crystal; symmetry; case; functional; result; experiment
V2B3; Cmcm; -; DFT-r2SCAN; "ħω_p (r²SCAN) 4.60 eV; r2SCAN resistivity of a square wire of width 8 nm at 300 K 20.4 μΩ·cm; phonon-limited resistivity at 77 K from the Ziman formula (r2SCAN) 0.48 μΩ·cm; Drude relaxation time at 300 K (r2SCAN) 17.8 fs; phonon-limited temperature coefficient of resistivity α (r2SCAN, 300 K) 0.489 % per K; resistivity anisotropy ρ_max/ρ_min (r2SCAN) 1.57"; -
Zr4Ta2C5; C2/m; -; DFT-r2SCAN; "ħω_p (r²SCAN) 3.74 eV; r2SCAN resistivity of a square wire of width 8 nm at 300 K 42.3 μΩ·cm; phonon-limited resistivity at 77 K from the Ziman formula (r2SCAN) 2.02 μΩ·cm; Drude relaxation time at 300 K (r2SCAN) 14.8 fs; phonon-limited temperature coefficient of resistivity α (r2SCAN, 300 K) 0.474 % per K; resistivity anisotropy ρ_max/ρ_min (r2SCAN) 1.57"; -
TaNb2C2; C2/c; spin-orbit: if heavy; the bands' velocities (r2SCAN, with PBEsol's spin-orbit correction); ħω_p (r²SCAN) 4.17 eV; -
YRh3C; Pm-3m; -; DFT-r2SCAN; "ħω_p (r²SCAN) 1.96 eV; r2SCAN resistivity of a square wire of width 8 nm at 300 K 175.1 μΩ·cm; Ziman resistivity ρ_e-ph at T = 77 K 4.05 μΩ·cm; Drude relaxation time at 300 K (r2SCAN) 50.9 fs; phonon-limited temperature coefficient of resistivity α (r2SCAN, 300 K) 0.377 % per K; resistivity anisotropy ρ_max/ρ_min (r2SCAN) 1.00"; -
Sc6TeSe2; P21/c; -; DFT-r2SCAN; "ħω_p (r²SCAN) 1.58 eV; r2SCAN resistivity of a square wire of width 8 nm at 300 K 196.8 μΩ·cm; phonon-limited resistivity at 77 K from the Ziman formula (r2SCAN) 34.30 μΩ·cm; Drude scattering time τ at 300 K 9.9 fs; phonon-limited temperature coefficient of resistivity α (r2SCAN, 300 K) 0.357 % per K; resistivity anisotropy ρ_max/ρ_min (r2SCAN) 2.09"; -
ZrTa5C6; C2/m; -; DFT-r2SCAN; "ħω_p (r²SCAN) 6.87 eV; r2SCAN resistivity of a square wire of width 8 nm at 300 K 33.1 μΩ·cm; phonon-limited resistivity at 77 K from the Ziman formula (r2SCAN) 3.31 μΩ·cm; Drude relaxation time at 300 K (r2SCAN) 4.7 fs; phonon-limited temperature coefficient of resistivity α (r2SCAN, 300 K) 0.404 % per K; resistivity anisotropy ρ_max/ρ_min (r2SCAN) 1.12"; -
NbVC; P3m1; -; DFT-r2SCAN; "ħω_p (r²SCAN) 2.78 eV; r2SCAN resistivity of a square wire of width 8 nm at 300 K 53.2 μΩ·cm; phonon-limited resistivity at 77 K from the Ziman formula (r2SCAN) 2.83 μΩ·cm; Drude relaxation time at 300 K (r2SCAN) 22.0 fs; phonon-limited temperature coefficient of resistivity α (r2SCAN, 300 K) 0.421 % per K; resistivity anisotropy ρ_max/ρ_min (r2SCAN) 1.23"; -
Nb3Ge2; P4/mbm; -; DFT-r2SCAN; "ħω_p (r²SCAN) 3.70 eV; r2SCAN resistivity of a square wire of width 8 nm at 300 K 65.4 μΩ·cm; phonon-limited resistivity at 77 K from the Ziman formula (r2SCAN) 10.24 μΩ·cm; Drude scattering time τ at 300 K 5.54 fs; phonon-limited temperature coefficient of resistivity α (r2SCAN, 300 K) 0.361 % per K; resistivity anisotropy ρ_max/ρ_min (r2SCAN) 2.53"; -
Th3C2Br; P63/mmc; -; the bands' velocities (r2SCAN, with PBEsol's spin-orbit correction); ħω_p (r²SCAN) 2.47 eV; -
Sc5Se6; C2/m; -; DFT-r2SCAN; "ħω_p (r²SCAN) 3.90 eV; r2SCAN resistivity of a square wire of width 8 nm at 300 K 51.2 μΩ·cm; phonon-limited resistivity at 77 K from the Ziman formula (r2SCAN) 5.12 μΩ·cm; Drude relaxation time at 300 K (r2SCAN) 8.8 fs; phonon-limited temperature coefficient of resistivity α (r2SCAN, 300 K) 0.367 % per K; resistivity anisotropy ρ_max/ρ_min 1.44"; -
La7Se8; Fm-3m; -; DFT-r2SCAN; "ħω_p (r²SCAN) 3.27 eV; r2SCAN resistivity of a square wire of width 8 nm at 300 K 55.2 μΩ·cm; Ziman resistivity ρ_e-ph at T = 77 K 8.06 μΩ·cm; Drude relaxation time at 300 K (r2SCAN) 11.1 fs; phonon-limited temperature coefficient of resistivity α (r2SCAN, 300 K) 0.347 % per K; resistivity anisotropy ρ_max/ρ_min (r2SCAN) 1.00"; -
antiperovskite Ti3InC; Pm-3m; -; DFT-r2SCAN; "ħω_p (r²SCAN) 2.88 eV; r2SCAN resistivity of a square wire of width 8 nm at 300 K 65.4 μΩ·cm; phonon-limited resistivity at 77 K from the Ziman formula (r2SCAN) 5.21 μΩ·cm; Drude relaxation time at 300 K (r2SCAN) 13.7 fs; phonon-limited temperature coefficient of resistivity α (r2SCAN, 300 K) 0.389 % per K; resistivity anisotropy ρ_max/ρ_min (r2SCAN) 1.00"; -
Zr2AlN MAX phase; -; -; DFT-r2SCAN; "ħω_p (r²SCAN) 4.08 eV; r2SCAN resistivity of a square wire of width 8 nm at 300 K 37.7 μΩ·cm; phonon-limited resistivity at 77 K from the Ziman formula (r2SCAN) 2.69 μΩ·cm; Drude scattering time τ at 300 K 11.9 fs; phonon-limited temperature coefficient of resistivity α (r2SCAN, 300 K) 0.401 % per K; resistivity anisotropy ρ_max/ρ_min (r2SCAN) 1.34"; -
Li2Pd3Au7; Fmmm; -; the bands' velocities (r2SCAN, with PBEsol's spin-orbit correction); ħω_p (r²SCAN) 5.44 eV; -
alpha′-Ag3In; Pm-3m; -; DFT-r2SCAN; "ħω_p (r²SCAN) 8.60 eV; r2SCAN resistivity of a square wire of width 8 nm at 300 K 16.3 μΩ·cm; phonon-limited resistivity at 77 K from the Ziman formula (r2SCAN) 1.24 μΩ·cm; Drude relaxation time at 300 K (r2SCAN) 11.5 fs; phonon-limited temperature coefficient of resistivity α (r2SCAN, 300 K) 0.342 % per K; resistivity anisotropy ρ_max/ρ_min (r2SCAN) 1.00"; -
Ca3Pr3Si4; Amm2; -; DFT-r2SCAN; "ħω_p (r²SCAN) 1.68 eV; r2SCAN resistivity of a square wire of width 8 nm at 300 K 109.3 μΩ·cm; phonon-limited resistivity at 77 K from the Ziman formula (r2SCAN) 20.20 μΩ·cm; Drude relaxation time at 300 K (r2SCAN) 14.1 fs; phonon-limited temperature coefficient of resistivity α (r2SCAN, 300 K) 0.361 % per K; resistivity anisotropy ρ_max/ρ_min (r2SCAN) 5.93"; -
Pd2InSe3; P-3m1; -; DFT-r2SCAN; "ħω_p (r²SCAN) 3.03 eV; r2SCAN resistivity of a square wire of width 8 nm at 300 K 82.5 μΩ·cm; phonon-limited resistivity at 77 K from the Ziman formula (r2SCAN) 12.07 μΩ·cm; Drude relaxation time at 300 K (r2SCAN) 8.6 fs; phonon-limited temperature coefficient of resistivity α (r2SCAN, 300 K) 0.349 % per K; resistivity anisotropy ρ_max/ρ_min (r2SCAN) 1.46"; -
Sc2NCl2; P-3m1; -; DFT-r2SCAN; "ħω_p (r²SCAN) 3.29 eV; r2SCAN resistivity of a square wire of width 8 nm at 300 K 37.8 μΩ·cm; Ziman resistivity ρ_e-ph at T = 77 K 2.59 μΩ·cm; Drude relaxation time at 300 K (r2SCAN) 11.3 fs; phonon-limited temperature coefficient of resistivity α (r2SCAN, 300 K) 0.436 % per K; resistivity anisotropy ρ_max/ρ_min (r2SCAN) 79.97"; -
HfTi2N; C2/m; spin-orbit: if heavy; the bands' velocities (r2SCAN, with PBEsol's spin-orbit correction); ħω_p (r²SCAN) 2.51 eV; -
RbLa3Se4; P6_3/mmc; -; DFT-r2SCAN; "ħω_p (r²SCAN) 2.61 eV; r2SCAN resistivity of a square wire of width 8 nm at 300 K 72.2 μΩ·cm; Ziman resistivity ρ_e-ph at T = 77 K 15.72 μΩ·cm; Drude relaxation time at 300 K (r2SCAN) 9.2 fs; phonon-limited temperature coefficient of resistivity α (r2SCAN, 300 K) 0.345 % per K; resistivity anisotropy ρ_max/ρ_min (r2SCAN) 19.01"; -
Sc3Cu4Si4; Immm; -; DFT-r2SCAN; "ħω_p (r²SCAN) 3.17 eV; r2SCAN resistivity of a square wire of width 8 nm at 300 K 31.8 μΩ·cm; phonon-limited resistivity at 77 K from the Ziman formula (r2SCAN) 1.90 μΩ·cm; Drude relaxation time at 300 K (r2SCAN) 29.4 fs; phonon-limited temperature coefficient of resistivity α (r2SCAN, 300 K) 0.391 % per K; resistivity anisotropy ρ_max/ρ_min (r2SCAN) 2.47"; -
Y8As3S4; C2/m; -; DFT-r2SCAN; "ħω_p (r²SCAN) 2.83 eV; r2SCAN resistivity of a square wire of width 8 nm at 300 K 72.8 μΩ·cm; phonon-limited resistivity at 77 K from the Ziman formula (r2SCAN) 6.63 μΩ·cm; Drude relaxation time at 300 K (r2SCAN) 13.5 fs; phonon-limited temperature coefficient of resistivity α (r2SCAN, 300 K) 0.367 % per K; resistivity anisotropy ρ_max/ρ_min (r2SCAN) 1.08"; -
rock-salt ZrN; Fm-3m; -; DFT-r2SCAN; "ħω_p (r²SCAN) 8.90 eV; r2SCAN resistivity of a square wire of width 8 nm at 300 K 20.8 μΩ·cm; phonon-limited resistivity at 77 K from the Ziman formula (r2SCAN) 1.39 μΩ·cm; Drude relaxation time at 300 K (r2SCAN) 4.3 fs; phonon-limited temperature coefficient of resistivity α (r2SCAN, 300 K) 0.421 % per K; resistivity anisotropy ρ_max/ρ_min (r2SCAN) 1.00"; ZrN (Fm-3m): plasma energy = 8.08 eV (film, Drude-Lorentz fit to a published dielectric function)
VW7; P4/mmm; -; the bands' velocities (r2SCAN, with PBEsol's spin-orbit correction); ħω_p (r²SCAN) 5.81 eV; -